First-principles data

r²SCAN run on CaMgNb₂O₆ (R3) finished: atomic volume = 11.9 Å3/atom
r2SCAN+rVV10 run on BaCd₂As₂ (P6₃/mmc) finished: atomic volume = 27.2 Å3/atom
r2SCAN+rVV10 run on Au₂BrCl (I4₁md) finished: atomic volume = 25.8 Å3/atom
r2SCAN+rVV10 run on La₃Sn (Pm3̄n) finished: atomic volume = 33.0 Å3/atom [lab value: La3Sn (Pm-3m): volume = 33.65 Å³/atom (diffraction)]
r2SCAN+rVV10 run on UO₂(SO₃) (P2₁/m) finished: atomic volume = 14.7 Å3/atom
r²SCAN run on LiZr₂S₄ (Fd3̄m) finished: atomic volume = 21.3 Å3/atom
r2SCAN+rVV10 run on Li₈Sb₃ (Immm) finished: atomic volume = 18.7 Å3/atom
r²SCAN run on Ti₂SbP (P6₃/mmc) finished: atomic volume = 18.0 Å3/atom